Simulation summary

compound & space group & system & functional & result & expt. \\
\hline
gallium nitride & - & - & GW (G0W0 from PBE) & calculated band gap E$_{g}$ 2.82 eV & band gap = 3.4 eV (bulk) \\
CoCuAl & F-43m & - & SevenNet-0 (machine-learned potential) & lowest optical-branch frequency at the BZ center (negative for an imaginary mode) 197.2 cm^-1 & - \\
alpha-molybdenum ditelluride & - & external pressure of 1 GPa & HSE06@PBE & calculated band gap E$_{g}$ 1.01 eV & MoTe2 (2H, P63/mmc) at ambient pressure: band gap = 1.0 eV \\
InCuC$_{2}$O$_{6}$ & R$\bar{3}$ & +2.25% biaxial strain parallel to (0001) & DFT-PBE & E$_{strain}$ 5.261 meV per atom; avg. in-plane stress (+ = tension) 3.680 GPa & - \\